Computed values

We ran GGA-PBEsol on a film, in (112̄0) orientation, of RbRuF₆ (about 8 Å thick, with Br for the outermost F) and found that its largest spin moment on one atom is 1.575 μB. We ran mBEEF on rhombohedral CrCl₃ (#148) and found that its largest spin moment on one atom is 3.007 μB. Measurements on it find an ordered moment of 2.86 μB (for Cr, at 5.5 K, by neutron diffraction, on a single crystal). We ran r²SCAN on a (112̄0) slab of KGdS₂ (#166) (4.0 Å film) and found that its largest spin moment on one atom is 7.006 μB. We ran DD-RSH-CAM on a neutral Rb vacancy (12-fold site) in Rb5NaO2Te (P4/mmm) (36-atom cell) and found that its largest spin moment on one atom is 0.526 μB.